At the r2SCAN meta-GGA level, wurtsalt ZrZnN₂ (temperature: 300, carriers: holes, doping: 19) shows an AMSET hole mobility along the second-best axis at 300 K of 159 cm² V⁻¹ s⁻¹, a polar optical phonon (POP) fraction of intrinsic hole scattering at 300 K of 83 %, a polar optical phonon scattering rate of holes in the pure crystal at 300 K of 18.1 per ps, a μp from AMSET at 300 K and 10¹⁹ holes/cm³ of 114 cm² V⁻¹ s⁻¹, a p-type conductivity at p = 10¹⁹ cm⁻³ and 300 K (AMSET) of 182 S/cm and a peak p-type ZT at 300 K with an assumed lattice thermal conductivity of 0.52.

At the r2SCAN+rVV10, from the Fermi surface level, tetragonal Bi₄PdCaNa₂ [#129] shows an average plasma frequency of 6.14 eV.

At the HSE06 hybrid DFT level, TbSb [Fm-3m] (remark: 4f levels left out) shows a calculated energy band gap of 0.0 eV.

According to HSE06 hybrid DFT, trigonal MoTeSe [#164] has a calculated lowest direct bandgap of 1.62 eV.

At the DD-r2SCANH with spin-orbit coupling level, NbMoO5(OH) [Pc] shows an offset of the lowest direct gap above the band gap computed with DD-r²SCANH of 0.02 eV.

According to HSE06, of the electrons alone, at long wavelengths, tetragonal WLi₄O₅ [#79] has an optical birefringence of 0.041 and a refraction index of 1.909.

According to r2SCAN meta-GGA, trigonal InGeO₃ [#162] has an E_form of -1.7 eV/atom.

At the r2SCAN with independent particles and r2SCAN's gap level, cubic NbLiF₆ [#225] (gap: own, wavelength: 589, thickness: 500) shows an independent-particle electronic dielectric constant of 2.37.

According to r2SCAN+rVV10, MgTe [P63/mmc] has an electron density-of-states effective mass of 0.31 mₑ, an electron effective mass in the lightest direction of 0.25 mₑ, an effective electron mass mn* in the direction of largest mass of 0.51 mₑ, a splitting between the lowest and next conduction bands at the conduction band minimum of 1.21 eV, a valence-band DOS effective mass of 0.41 mₑ and a minimum eigenvalue of the hole effective-mass tensor of 0.19 mₑ.

At the rev-vdW-DF2 level, rock-salt CdTe [Fm-3m] shows a theoretical density of 7.12 g/cm³ and a DOS at the Fermi level of 0.525 per eV per atom. In experiments on CdTe (F-43m), the density is 5.85 g/cm³ (polycrystal, hot-pressed).

According to HSE06 hybrid DFT, TmOCl [R-3m] (remark: 4f levels left out) has a calculated energy band gap of 6.0 eV.

According to r2SCAN+rVV10, orthorhombic Sn₂O₃ [#31] has a theoretical density of 6.33 g/cm³, an E_hull (compound itself excluded from the hull) of 56 meV atom⁻¹ and a cohesive energy per atom of 4.80 eV/atom.

At the G0W0 from r2SCAN (with r2SCAN's spin-orbit coupling added) level, trigonal Ga₂CdGe₂Te₂Br₂ [#164] shows a calculated Eg^dir (G0W0+SOC) of 1.34 eV and a calculated minimum direct gap minus fundamental gap from G0W0 with spin-orbit coupling of 0.00 eV.

According to HSE06 hybrid DFT, cubic TlK₃F₄ [#221] has a calculated lowest direct bandgap of 5.17 eV.

According to r2SCAN meta-GGA, rhombohedral AcBO₃ [#160] has a calculated lowest direct bandgap of 5.14 eV.

According to r2SCAN meta-GGA, tetragonal Bi₂Ag₂Sr [#129] has an E_form of -0.4 eV/atom.

According to r2SCAN meta-GGA, tetragonal Na₁₁LiP₄O₁₆ [#114] has an ε(0) of 6.

At the r2SCAN meta-GGA level, HfIr2Zn [Fm-3m] shows a phonon-limited resistivity at 300 K along the most conductive direction (r2SCAN) of 8.38 μΩ cm, a r2SCAN electrical resistivity anisotropy ratio (max/min) of 1, a r2SCAN electron-phonon resistivity at 77 K in the Ziman approximation of 1.54 μΩ cm, a temperature coefficient of the phonon-limited resistivity at 300 K in r2SCAN of 0.352 % per K, a Drude relaxation time at 300 K (r2SCAN) of 99.9 fs and an intraband plasma energy at the r2SCAN level of 2.42 eV.

According to r2SCAN+rVV10, hexagonal Sc₄RbSe₅ [#187] has a minimum principal-axis plasma energy ħω_p,min of 0.51 eV, an α_sol (flat surface) of 60 %, a localised surface plasmon Q factor (−ε1/ε2) for 633 nm light of 0.00, a 633 nm reflectivity of 18 %, a daylight transmittance at a film thickness of 200 nm of 5 % and a ΔR between polarizations at 633 nm of 15 points.

At the r2SCAN meta-GGA level, orthorhombic ScAs₂O₄Cl [#38] shows an E_form of -1.9 eV/atom.

According to r2SCAN+rVV10, SnICl2 [P-1] (window: 150 450) has a wavenumber of the most intense Raman band in the 150–450 cm⁻¹ region of 197 cm⁻¹, an absolute Raman efficiency of the dominant line in the 150–450 cm⁻¹ window of 2595.9 10⁻⁹ per cm and steradian, a total Raman efficiency S_tot in the 150–450 cm⁻¹ window without LO lines of 3139.7 10⁻⁹ per cm and steradian, an integrated intensity of the dominant Raman line in the 150 to 450 cm⁻¹ window normalised to the sum over all lines above 50 cm⁻¹ (LO lines excluded) of 53 % and a frequency of the highest phonon mode at Γ without the non-analytical term correction (NAC) of 229 cm⁻¹.

At the r2SCAN+rVV10 level, rhombohedral YOCl shows a highest Γ-point phonon frequency without LO–TO splitting of 511 cm⁻¹, a wavenumber of the most intense Raman band in the 120–400 cm⁻¹ region of 171 cm⁻¹, an absolute Raman efficiency of the dominant line in the 120–400 cm⁻¹ window of 143.3 10⁻⁹ per cm and steradian, a total Raman efficiency S_tot in the 120–400 cm⁻¹ window without LO lines of 197.6 10⁻⁹ per cm and steradian and a Raman area ratio A_peak/A_total (strongest peak within 120–400 cm⁻¹ over full spectrum) of 44 %.

At the r2SCAN meta-GGA level, scheelite-type W₂BiNaO₈ [#82] shows an ε(0) of 31. When Na0.5Bi0.5WO4 (tetragonal scheelite, I41/a) is measured, the static permittivity is 25.7 (ceramic, TE01delta dielectric resonator).

According to r2SCAN meta-GGA, triclinic PdWP₈ [#2] has a calculated energy band gap of 0.0 eV.

According to r2SCAN meta-GGA, rhombohedral Ca₃NaF₆ [#166] has a transparency bandwidth above the lowest plasmon energy of 8.21 eV, a width of the photon-energy range with indefinite permittivity of 1.51 eV, a chroma C* of 24, a L* of 33, an a* of 21 and a b* color value (+ yellow, − blue) of -13.

At the r2SCAN meta-GGA level, Na3TmTl4 [Im-3m] shows a cell volume per atom of 26 Å3/atom.

At the optB86b-vdW level, arsenopyrite-type RuSbTe [P21/c] shows an E_form of -0.3 eV/atom.

At the r2SCAN, Reuss's bound at 300 K level, Sc2Cr3O12 [Ia-3d] shows a BR (300 K, r2SCAN) of 44.7 GPa.

According to r2SCAN meta-GGA, cubic Al₁₆Rh₇Li₆ [#225] has an E_hull (compound itself excluded from the hull) of -2 meV atom⁻¹ and a DOS at the Fermi level of 0.34 per eV per atom.

At the r2SCAN meta-GGA level, tetragonal Y₂N [#141] shows a net magnetization of 0.3 μB per atom.

At the r2SCAN meta-GGA level, tetragonal Ag₂MgCa [#123] shows a net magnetization of 0.0 μB per atom.

According to HSE06 hybrid DFT, monoclinic SnMgRb₂Cl₆ [#4] has a calculated lowest direct bandgap of 3.22 eV and a calculated band gap including spin-orbit coupling of 3.03 eV.